| Formula | Symmetry | Theory | c<sub>33</sub> [GPa] | c<sub>44</sub> [GPa] | Poisson's ratio (Voigt–Reuss–Hill average) | Polycrystalline longitudinal sound velocity [km/s] | Speed of sound (shear waves, polycrystal) [km/s] | Debye characteristic temperature from elastic data [K] | experiment |
|---|---|---|---|---|---|---|---|---|---|
| HgTe | P3221 | DFT (PBEsol) | 56.31 | 18.32 | 0.296 | 2.379 | 1.281 | 137.2 | HgTe (F-43m): Poisson's ratio 0.344 (isotropic average of measured elastic constants), longitudinal speed of sound 2.76 km/s (298 K), Debye temperature 147 K |